Within r2SCAN, Ba3Ga2N4 (Pnna) is found to have an atomic volume of 18 A^3/atom. Measurements on it find a volume of 18.23 Å³/atom (diffraction).
Within r2SCAN, a dilute solid solution of silicon in Ru$_{7}$B$_{3}$ (P6$_{3}$mc, No. 186) is found to have a Si solution energy E$_{sol}$ of -0.53 eV, a Si solution enthalpy at saturation of 0.79 eV and a Si impurity relaxation volume Ω$_{rel}$ of -1.8 Å³.
Within r2SCAN, the (0001) surface plane of Mg$_{3}$In (R$\bar{3}$m, No. 166) is found to have a WF of 3.7 eV.
Mg$_{3}$Al$_{4}$Rh(HPO$_{4}$)$_{4}$(PO$_{4}$)$_{4}$·8H$_{2}$O (P1, No. 1) was studied in r2SCAN (remark: the magnetic order is undecided), where its maximum local magnetic moment equals 0.71 μB, its saturation magnetization equals 0.02 T and its energy by which FM order is favored over the best competing order equals 0.0 meV per magnetic atom.
NaGaP (C2/m, No. 12) was studied in DD-RSH-CAM with spin-orbit coupling, where its computed E$_{g}$^dir − E$_{g}$ (DD-RSH-CAM) equals 0.36 eV.
KHoTe2 (R-3m) was studied in the study of doping limits (r2SCAN+rVV10, against HSE06's band edges), where its n-type dopability limit below the conduction-band minimum (CBM) equals -0.74 eV and its p-type doping limit above the VBM equals -0.44 eV.
Lithium incorporated on the zinc sublattice ($\mathrm{Li_{Zn}}$) in Sr$_{2}$ZnS$_{3}$ (Pnma, No. 62) was studied in the study of a defect (r2SCAN, against HSE06's band edges, with one trapped carrier's self-interaction removed), where its formation energy of the defect with the Fermi level at mid-gap, under growth conditions that favour it equals -0.35 eV.
Within r2SCAN, a neutral Zr vacancy in 1T-ZrTe2 (P-3m1) is found to have a net moment change per monovacancy (ΔM$_{vac}$) of 0.00 μB.
Within r2SCAN, SrRhCu (Imma, No. 74) is found to have a ΔH$_{f}$ of -0.2 eV atom⁻¹.
K$_{2}$TeO$_{4}$ (I4/mmm, No. 139) was studied in r2SCAN, where its atomic volume equals 15 A^3/atom. In the lab, K2TeO4 (Pnma) shows a volume of 18.52 Å³/atom (diffraction).
LaAgCdP$_{2}$ (P3m1, No. 156) was studied in HSE06, where its computed energy gap equals 1.2 eV.
MgHfB$_{4}$ (P6/mmm, No. 191) was studied in r2SCAN, where its ΔH$_{f}$ equals -0.6 eV atom⁻¹.
Within HSEsol, Bi$_{11}$In$_{20}$AsSe$_{48}$ (F222, No. 22) is found to have a computed energy gap of 1.2 eV.
Within LDA, CaNiGa4 (Cmcm) is found to have a ρ of 6.46 g/cm3, an energy above the convex hull of competing phases of 12 meV atom⁻¹ and a D(E$_{F}$) of 0.32 per eV per atom.
Li5AlSi2O8 (C2) was studied in r2SCAN, where its net magnetic moment μ equals 0.0 Bohr magnetons per atom.
Within r2SCAN, Gd$_{3}$MgO (Pm$\bar{3}$m, No. 221) is found to have a ΔH$_{f}$ of -1.2 eV atom⁻¹.